Compound & Symmetry & System & Functional & Remark & Result & experiment \\
\hline
Mg2TiGeO6 & R3 & - & MACE-MPA-0 (machine-learned potential) & - & single-crystal elastic constant C44 69.95 GPa & - \\
Zn$_{3}$CdS$_{3}$Te & P3m1 & - & Stillinger-Weber (force field) & - & single-crystal elastic constant C44 30.30 GPa; Poisson's ratio from the Hill-averaged bulk and shear moduli 0.319; isotropic aggregate V$_{P}$ 5.509 km/s; v$_{t}$ (polycrystal) 2.842 km/s; Θ$_{D}$ (elastic) 331.7 K & - \\
Sr2TiPbO6 & P4/mmm & - & MACE-MPA-0 (machine-learned potential) & - & single-crystal elastic constant C44 60.84 GPa; Poisson's ratio from the Hill-averaged bulk and shear moduli 0.275; isotropic aggregate V$_{P}$ 6.088 km/s; v$_{t}$ (polycrystal) 3.393 km/s; Θ$_{D}$ (elastic) 467.5 K & - \\
Al$_{5}$CuNi$_{3}$Co & P4mm & - & SevenNet-0 (machine-learned potential) & - & single-crystal elastic constant C44 47.86 GPa; Poisson's ratio from the Hill-averaged bulk and shear moduli 0.389; isotropic aggregate V$_{P}$ 5.756 km/s; v$_{t}$ (polycrystal) 2.453 km/s; Θ$_{D}$ (elastic) 357.9 K & - \\
NbTa$_{2}$K$_{3}$O$_{9}$ & P4/mmm & - & MACE-MPA-0 (machine-learned potential) & - & single-crystal elastic constant C44 89.95 GPa & - \\
NiCo$_{2}$Pt & P3m1 & - & PET-OMat-S (machine-learned potential) & - & single-crystal elastic constant C44 67.64 GPa; Poisson's ratio from the Hill-averaged bulk and shear moduli 0.309; isotropic aggregate V$_{P}$ 5.131 km/s; v$_{t}$ (polycrystal) 2.698 km/s; Θ$_{D}$ (elastic) 388.7 K & - \\
SnIn$_{2}$CdO$_{6}$ & P$\bar{6}$m2 & - & SevenNet-l3i5 (machine-learned potential) & - & single-crystal elastic constant C44 39.92 GPa; Poisson's ratio from the Hill-averaged bulk and shear moduli 0.388; isotropic aggregate V$_{P}$ 4.780 km/s; v$_{t}$ (polycrystal) 2.046 km/s; Θ$_{D}$ (elastic) 283.9 K & - \\
Nb$_{4}$TaC$_{5}$ & R$\bar{3}$m & - & PET-OMat-S (machine-learned potential) & - & single-crystal elastic constant C44 192.8 GPa & - \\
Pd$_{2}$BaPAs & P4mm & - & PET-OMat-S (machine-learned potential) & - & single-crystal elastic constant C44 22.94 GPa & - \\
SnZnO$_{3}$ & R32 & - & MACE-MPA-0 (machine-learned potential) & - & single-crystal elastic constant C44 46.33 GPa; Poisson's ratio from the Hill-averaged bulk and shear moduli 0.357; isotropic aggregate V$_{P}$ 5.860 km/s; v$_{t}$ (polycrystal) 2.767 km/s; Θ$_{D}$ (elastic) 406.6 K & - \\
scheelite-type ReAgO$_{4}$ & - & - & SevenNet-l3i5 (machine-learned potential) & - & single-crystal elastic constant C44 2.98 GPa; Poisson's ratio from the Hill-averaged bulk and shear moduli 0.425; isotropic aggregate V$_{P}$ 2.163 km/s; v$_{t}$ (polycrystal) 0.780 km/s; Θ$_{D}$ (elastic) 106.5 K & - \\
wurtzite InAs & P6$_{3}$mc & - & DFT-PBE & doubtful & single-crystal elastic constant C44 20.62 GPa; Poisson's ratio from the Hill-averaged bulk and shear moduli 0.288; empirically estimated Vickers hardness 3.665 GPa; isotropic aggregate V$_{P}$ 3.903 km/s; v$_{t}$ (polycrystal) 2.131 km/s; Θ$_{D}$ (elastic) 229.1 K & InAs (F-43m): Poisson's ratio = 0.3, Vickers hardness = 350 kgf/mm², or 3.43 GPa (single crystal, 298 K, approximate, weakly orientation dependent), longitudinal speed of sound = 4.35 km/s, transverse speed of sound = 2.35 km/s; InAs (sphalerite, F-43m): Debye temperature = 262 K (0 K) \\
Pt$_{3}$Th & Pm$\bar{3}$m & - & DFT-PBEsol & - & single-crystal elastic constant C44 52.95 GPa; Poisson's ratio from the Hill-averaged bulk and shear moduli 0.375; isotropic aggregate V$_{P}$ 3.851 km/s; v$_{t}$ (polycrystal) 1.724 km/s; Θ$_{D}$ (elastic) 219.8 K & - \\
Zr3Si3N8 & R3 & - & SevenNet-l3i5 (machine-learned potential) & - & single-crystal elastic constant C44 62.17 GPa; Poisson's ratio from the Hill-averaged bulk and shear moduli 0.298; isotropic aggregate V$_{P}$ 7.303 km/s; v$_{t}$ (polycrystal) 3.915 km/s; Θ$_{D}$ (elastic) 569.9 K & - \\
ZrTiCN & P4/mmm & - & MACE-MPA-0 (machine-learned potential) & - & single-crystal elastic constant C44 145.2 GPa; Poisson's ratio from the Hill-averaged bulk and shear moduli 0.229; isotropic aggregate V$_{P}$ 8.850 km/s; v$_{t}$ (polycrystal) 5.246 km/s; Θ$_{D}$ (elastic) 770.0 K & ZrTiCN (alloy, Fm-3m): Poisson's ratio = 0.21 (sound velocity) \\
Sc3GaAs4 & P3m1 & - & DFT-PBEsol & - & single-crystal elastic constant C44 15.80 GPa; Poisson's ratio from the Hill-averaged bulk and shear moduli 0.434 & - \\
HgCdSeTe & P3m1 & - & MACE-MPA-0 (machine-learned potential) & - & single-crystal elastic constant C44 10.93 GPa; Poisson's ratio from the Hill-averaged bulk and shear moduli 0.343; isotropic aggregate V$_{P}$ 2.882 km/s; v$_{t}$ (polycrystal) 1.410 km/s; Θ$_{D}$ (elastic) 145.9 K & - \\
ZrHfSiN$_{3}$ & P3m1 & - & SevenNet-l3i5 (machine-learned potential) & - & single-crystal elastic constant C44 109.8 GPa; Poisson's ratio from the Hill-averaged bulk and shear moduli 0.297; isotropic aggregate V$_{P}$ 6.444 km/s; v$_{t}$ (polycrystal) 3.461 km/s; Θ$_{D}$ (elastic) 523.7 K & - \\
Hg$_{3}$SSe$_{2}$ & I$\bar{4}$m2 & on the lattice of Cd3SSe2 & DFT-PBE & - & single-crystal elastic constant C44 19.68 GPa; Poisson's ratio from the Hill-averaged bulk and shear moduli 0.388; isotropic aggregate V$_{P}$ 3.037 km/s; v$_{t}$ (polycrystal) 1.302 km/s; Θ$_{D}$ (elastic) 143.0 K & - \\
ScKPBr & R3m & - & MACE-MPA-0 (machine-learned potential) & - & single-crystal elastic constant C44 15.83 GPa; Poisson's ratio from the Hill-averaged bulk and shear moduli 0.285; isotropic aggregate V$_{P}$ 4.568 km/s; v$_{t}$ (polycrystal) 2.506 km/s; Θ$_{D}$ (elastic) 275.6 K & - \\
HfZr3Mo2N6 & P-3m1 & - & PET-MAD-S 1.6 (machine-learned potential) & - & single-crystal elastic constant C44 168.3 GPa & - \\
Hf$_{3}$Zr$_{2}$N$_{5}$ & I4/mmm & - & PET-OMat-S (machine-learned potential) & - & single-crystal elastic constant C44 101.9 GPa; Poisson's ratio from the Hill-averaged bulk and shear moduli 0.273; isotropic aggregate V$_{P}$ 6.194 km/s; v$_{t}$ (polycrystal) 3.460 km/s; Θ$_{D}$ (elastic) 503.1 K & - \\
Al$_{10}$MoNb & P312 & - & PET-OMat-S (machine-learned potential) & - & single-crystal elastic constant C44 106.9 GPa & - \\
Al$_{2}$BiScO$_{6}$ & R3 & - & PET-OMat-S (machine-learned potential) & - & single-crystal elastic constant C44 80.13 GPa; Poisson's ratio from the Hill-averaged bulk and shear moduli 0.263; isotropic aggregate V$_{P}$ 6.667 km/s; v$_{t}$ (polycrystal) 3.779 km/s; Θ$_{D}$ (elastic) 567.7 K & - \\
ZnHgS$_{2}$ & P6$_{3}$mc & on the lattice of HgZnSe2 & Stillinger-Weber (force field) & - & single-crystal elastic constant C44 25.61 GPa; Poisson's ratio from the Hill-averaged bulk and shear moduli 0.273; isotropic aggregate V$_{P}$ 4.133 km/s; v$_{t}$ (polycrystal) 2.308 km/s; Θ$_{D}$ (elastic) 260.7 K & - \\
ZnCd$_{2}$Te$_{3}$ & I$\bar{4}$m2 & - & PET-MAD-S 1.6 (machine-learned potential) & - & single-crystal elastic constant C44 22.03 GPa; Poisson's ratio from the Hill-averaged bulk and shear moduli 0.323; isotropic aggregate V$_{P}$ 3.317 km/s; v$_{t}$ (polycrystal) 1.696 km/s; Θ$_{D}$ (elastic) 176.6 K & - \\
ScBi$_{2}$AlO$_{6}$ & R3, No. 146 & - & MACE-MPA-0 (machine-learned potential) & doubtful: it relaxed to a cell whose proportions differ from the given one's by over 8% & single-crystal elastic constant C44 4.88 GPa; Poisson's ratio from the Hill-averaged bulk and shear moduli 0.223 & - \\
Al$_{3}$ScO$_{6}$ & R3 & - & MACE-MPA-0 (machine-learned potential) & - & single-crystal elastic constant C44 77.98 GPa; Poisson's ratio from the Hill-averaged bulk and shear moduli 0.239; isotropic aggregate V$_{P}$ 8.737 km/s; v$_{t}$ (polycrystal) 5.116 km/s; Θ$_{D}$ (elastic) 795.2 K & - \\
Ti4CP2 & P-62m & - & SevenNet-l3i5 (machine-learned potential) & - & single-crystal elastic constant C44 106.9 GPa; Poisson's ratio from the Hill-averaged bulk and shear moduli 0.283; isotropic aggregate V$_{P}$ 7.479 km/s; v$_{t}$ (polycrystal) 4.114 km/s; Θ$_{D}$ (elastic) 570.7 K & - \\
Al$_{3}$PAs$_{2}$ & P3m1 & on the lattice of Ga3PAs2 & GFN1-xTB (tight binding) & - & single-crystal elastic constant C44 23.80 GPa; Poisson's ratio from the Hill-averaged bulk and shear moduli 0.243; isotropic aggregate V$_{P}$ 4.987 km/s; v$_{t}$ (polycrystal) 2.906 km/s; Θ$_{D}$ (elastic) 335.1 K & - \\
Ta$_{3}$Al$_{3}$N$_{8}$ & P$\bar{6}$ & - & SevenNet-l3i5 (machine-learned potential) & - & single-crystal elastic constant C44 36.76 GPa; Poisson's ratio from the Hill-averaged bulk and shear moduli 0.378; isotropic aggregate V$_{P}$ 5.345 km/s; v$_{t}$ (polycrystal) 2.365 km/s; Θ$_{D}$ (elastic) 328.1 K & - \\
HfNbRu2Mo4 & P4/mmm & - & SevenNet-0 (machine-learned potential) & - & single-crystal elastic constant C44 38.17 GPa; Poisson's ratio from the Hill-averaged bulk and shear moduli 0.455; isotropic aggregate V$_{P}$ 4.867 km/s; v$_{t}$ (polycrystal) 1.404 km/s; Θ$_{D}$ (elastic) 188.1 K & - \\